SO2 [Aea2]
functional: BEEF-vdW
remark: without LO-TO splitting
highest zone-center phonon: 1248 cm⁻¹
experimental value: highest zone-centre phonon 1322 cm⁻¹ (infrared absorption)

NbRuCo2 [P4/mmm], on the lattice of VRuCo2
functional: BEEF-vdW
remark: without LO-TO splitting
highest zone-center phonon: 290 cm⁻¹

ordered Zr2.5Ti0.5Si2 [P4/m]
functional: GGA-PBEsol
remark: without LO-TO splitting
highest zone-center phonon: 421 cm⁻¹

NaLi2Zr3Rh3Sn3 [Imm2], under an applied pressure of 6 GPa
functional: GGA-PBEsol
remark: without LO-TO splitting
highest zone-center phonon: 416 cm⁻¹

Al2PSb [Cm]
functional: r²SCAN
remark: without LO-TO splitting
highest zone-center phonon: 418 cm⁻¹

MgCuAl [Imma], under an applied pressure of 5 GPa
functional: HSE
remark: without LO-TO splitting
highest zone-center phonon: 464 cm⁻¹

NbMo3Pd8 [C2/m]
functional: GGA-PBEsol
remark: without LO-TO splitting
highest zone-center phonon: 233 cm⁻¹

ordered Cd0.75Hg0.25Se [R3m]
functional: PET-OMat-S (machine-learned potential)
remark: without LO-TO splitting
highest zone-center phonon: 181 cm⁻¹

Au6TeSe6 [R-3m]
functional: r²SCAN
remark: without LO-TO splitting
highest zone-center phonon: 210 cm⁻¹

WCo [Pmma]
functional: HSE
remark: without LO-TO splitting
highest zone-center phonon: 261 cm⁻¹

AlHfBi [P4/nmm]
functional: HSE
remark: without LO-TO splitting
highest zone-center phonon: 273 cm⁻¹

AgAuIn2 [Amm2]
functional: GGA-PBEsol
remark: without LO-TO splitting
highest zone-center phonon: 155 cm⁻¹

TiTaRe2 [Pmmm]
functional: GGA-PBEsol
remark: without LO-TO splitting
highest zone-center phonon: 334 cm⁻¹

Co2RhNi3Cd6 [Immm]
functional: r²SCAN
remark: without LO-TO splitting
highest zone-center phonon: 210 cm⁻¹

WMoSn [I4/mmm], (001)-plane biaxial strain: +1%
functional: CHGNet 0.3.0 (machine-learned potential)
remark: without LO-TO splitting
highest zone-center phonon: 176 cm⁻¹

Rb2SrCd2S4 [C2/m], (001)-plane biaxial strain: -1%
functional: r²SCAN
remark: without LO-TO splitting
highest zone-center phonon: 299 cm⁻¹

K2Ca2BiAs [P4mm], +1.5% equibiaxial strain in (001), other strain components zero
functional: r²SCAN
remark: without LO-TO splitting
highest zone-center phonon: 203 cm⁻¹

moganite (silica), (100)-plane biaxial strain: -1.5%
functional: GGA-PBEsol
remark: without LO-TO splitting
highest zone-center phonon: 1166 cm⁻¹
experimental value: unstrained SiO2 (P42/mnm): highest zone-centre phonon 966.2 cm⁻¹ (Raman)

TiZnSi [Cmcm]
functional: GGA-PBEsol
remark: without LO-TO splitting
highest zone-center phonon: 406 cm⁻¹

L12 trinickel silicide, under +6.75% shear between [110] and [001]
functional: MACE-MPA-0 (machine-learned potential)
remark: without LO-TO splitting
highest zone-center phonon: 321 cm⁻¹

ordered Ba0.5Ca0.5Te [P4/mmm]
functional: GGA-PBEsol
remark: without LO-TO splitting
highest zone-center phonon: 136 cm⁻¹

TiRuTe [F-43m]
functional: r²SCAN
remark: without LO-TO splitting
highest zone-center phonon: 234 cm⁻¹

tungsten diarsenide [C2/m]
functional: PET-OMat-S (machine-learned potential)
remark: without LO-TO splitting
highest zone-center phonon: 296 cm⁻¹

Al2Se5 [C2/m], -3% uniaxial deformation along [010]
functional: DFT-LDA
remark: without LO-TO splitting
highest zone-center phonon: 454 cm⁻¹

ordered ZnIn0.5Ga0.5 [P4/mmm]
functional: SG4
remark: without LO-TO splitting
highest zone-center phonon: 157 cm⁻¹

TlInCl2F4 [C2/m]
functional: GGA-PBEsol
remark: without LO-TO splitting
highest zone-center phonon: 461 cm⁻¹

Rb4HClBr2 [P2/m]
functional: DFT-LDA
remark: without LO-TO splitting
highest zone-center phonon: 398 cm⁻¹

WPtAg [P4/nmm]
functional: r²SCAN
remark: without LO-TO splitting
highest zone-center phonon: 219 cm⁻¹

InAl3P2Sb2 [Cm], under +1.5% shear between [010] and [001]
functional: HSE
remark: without LO-TO splitting
highest zone-center phonon: 395 cm⁻¹

GeCu2O4 [C2/c], +1.2% uniaxial strain along [100]
functional: GGA-PBEsol
remark: without LO-TO splitting
highest zone-center phonon: 721 cm⁻¹

BaMgCd [P-6m2], constrained to the BaMgAg lattice
functional: BLYP
remark: without LO-TO splitting
highest zone-center phonon: 211 cm⁻¹

RbAgZnS2 [C2/c]
functional: GGA-PBEsol
remark: without LO-TO splitting
highest zone-center phonon: 335 cm⁻¹